Calculated properties

compound & space group & case & method & mean atomic volume [Å³ per atom] & measured \\
\hline
NaTlO₂ & R3̄m, rhombohedral & - & PBEsol & 13.5 & - \\
delafossite CuAlO₂ & R3̄m, rhombohedral & - & rigid-ion Morse (force field) & 9.8 & volume = 10.04 Å³/atom (diffraction) \\
LaAuGe & P6₃mc, hexagonal & - & LDA & 22.5 & volume = 23.45 Å³/atom (diffraction) \\
zinc-blende AlAs & F4̄3m, cubic & - & GFN1-xTB (tight binding) & 21.7 & volume = 22.67 Å³/atom (diffraction) \\
hexagonal close-packed Os & - & 1.5 GPa & PBEsol & 13.8 & Os (P63/mmc) at ambient pressure: volume = 13.98 Å³/atom (diffraction) \\
WMoRhAl5 & P4/mmm & - & PBE & 15.1 & - \\
4H hexagonal Ag & - & - & r2SCAN & 17.3 & volume = 18.04 Å³/atom (diffraction) \\
CaF2-type PtGa₂ & - & under biaxial strain of +2% in the (110) plane & PET-OMAD-S (machine-learned potential) & 17.5 & unstrained PtGa2 (Fm-3m): volume = 17.21 Å³/atom (diffraction) \\
Si₂GeC & P4̄m2, tetragonal & - & GFN1-xTB (tight binding) & 16.3 & - \\
YHg & Pm-3m & - & BLYP & 26.4 & volume = 24.92 Å³/atom (diffraction) \\
Au & Fm3̄m, cubic & - & PBE & 17.9 & volume = 16.96 Å³/atom (diffraction) \\
zinc-blende AlP & - & uniaxial [001] strain of +1.6% & GFN1-xTB (tight binding) & 21.6 & - \\
AlB2-type ScB₂ & - & under biaxial strain of -1.6% in the (101̄0) plane & r2SCAN & 9.8 & unstrained ScB2 (P6/mmm): volume = 10.08 Å³/atom (diffraction) \\
TiAlN2 & P-4m2 & - & PBEsol & 11.3 & - \\
zinc-blende ZnTe & - & - & PET-OMAD-S (machine-learned potential) & 28.0 & volume = 28.22 Å³/atom (diffraction) \\
ordered Ga₀.₂₅Al₀.₇₅As & P3m1, trigonal & - & PET-OMat-S (machine-learned potential) & 23.6 & - \\